In experiments on CsAuTe (Pmma), the volume is 39.55 Å³/atom (diffraction). Within r²SCAN, the cesium gold telluride CsAuTe in Cmcm is found to have a volume of 43.3 Å³/atom.

Measurements on AgInS2 (R-3m) find a volume of 19.76 Å³/atom (diffraction). Within r²SCAN, the silver indium sulfide AgInS₂ in R3̄m is found to have a volume of 20.0 Å³/atom.

Measurements on TiPdGe (P-62m) find a volume of 15.52 Å³/atom (293 K, diffraction). the titanium palladium germanide TiPdGe in Pnma was studied in r²SCAN, where its volume equals 15.5 Å³/atom.

Within HSE06, PdCuTe2Se2 in P2/m (3 + 3 superlattice) is found to have a volume of 21.6 Å³/atom.